Computed values

YCrO3 (space group Pnma), -1% biaxial strain in the (001) plane by WC (remark: not the ground state) -> largest atomic spin magnetic moment 2.667 Bohr magnetons; vs experiment: unstrained YCrO3 (Pnma): ordered moment = 2.96 μB (for Cr, 4.2 K)
YHgCr3O8 (space group P63mc, #186) by r²SCAN -> largest atomic spin magnetic moment 2.480 Bohr magnetons
ZrVF6 (space group I4/mmm, #139) by PBEsol -> largest atomic spin magnetic moment 2.535 Bohr magnetons
VHf2NbO8 (space group I-4, #82), at the lattice parameters of AlHf2NbO8 by AM05 -> largest atomic spin magnetic moment 1.419 Bohr magnetons
CrVO4-type PVO4, in the ferromagnetic phase by HSE06 -> largest atomic spin magnetic moment 1.873 Bohr magnetons; vs experiment: PVO4 (Cmcm): ordered moment = 0.8 μB (for V, 2 K, neutron powder diffraction)
Ti2CrMnO6 (space group P1, #1) by r²SCAN -> largest atomic spin magnetic moment 4.460 Bohr magnetons
NaCrMnO4 (space group Pnma, #62) by PBE+U -> largest atomic spin magnetic moment 3.270 Bohr magnetons
K2NiF4-type K2MnF4 by PBE -> largest atomic spin magnetic moment 4.138 Bohr magnetons; vs experiment: ordered moment = 4.5 μB (tetragonal, for Mn, neutron diffraction)
K2Li4Mn2O5 (space group P21/c, #14) by r²SCAN -> largest atomic spin magnetic moment 4.270 Bohr magnetons
Na4Mn4PAs3 (space group P4mm, #99) by PBEsol -> largest atomic spin magnetic moment 3.283 Bohr magnetons
La2FeGaO6 (space group P4/mmm, #123) by r²SCAN (remark: doubtful) -> largest atomic spin magnetic moment 3.598 Bohr magnetons
Hf4MnAs (space group P4/mcc) by PBE -> largest atomic spin magnetic moment 0.000 Bohr magnetons
DyTaO4 (space group P2/c, #13) by PBEsol (remark: not the ground state) -> largest atomic spin magnetic moment 4.853 Bohr magnetons
ZnNi3O4 (space group R-3m, #166), ε_biax = -2% in the (0001) plane by mBJ -> largest atomic spin magnetic moment 1.718 Bohr magnetons
Cd2NiWO6 (space group R-3, #148) by r²SCAN -> largest atomic spin magnetic moment 1.690 Bohr magnetons
MnSbSe2I (space group C2/m), spins ferromagnetic by r²SCAN -> largest atomic spin magnetic moment 4.448 Bohr magnetons
RbAgCrF6 (space group Imma) by PBE+U -> largest atomic spin magnetic moment 2.850 Bohr magnetons
rhodochrosite (MnCO3) (space group R-3c) by PBE (remark: not the ground state) -> largest atomic spin magnetic moment 4.584 Bohr magnetons; vs experiment: ordered moment = 5 μB (calcite, for Mn)
MoSTe, two-dimensional crystal, at the lattice parameters of HfSTe by LDA -> largest atomic spin magnetic moment 0.000 Bohr magnetons
MnHgSe2 (space group R3m, #160) by PBE (remark: not the ground state) -> largest atomic spin magnetic moment 4.215 Bohr magnetons
Ba3Cr2WO9 (space group P63/mmc) by PBE+U -> largest atomic spin magnetic moment 2.880 Bohr magnetons
K2NaVO3 (space group P42/mnm, #136) by PBE+U -> largest atomic spin magnetic moment 0.000 Bohr magnetons
WReSe4 (space group P-6m2, #187) by PBE+D3(BJ) (remark: doubtful) -> largest atomic spin magnetic moment 0.339 Bohr magnetons
K2SrNiN6O12 (space group Fm-3, #202) by BLYP -> largest atomic spin magnetic moment 1.371 Bohr magnetons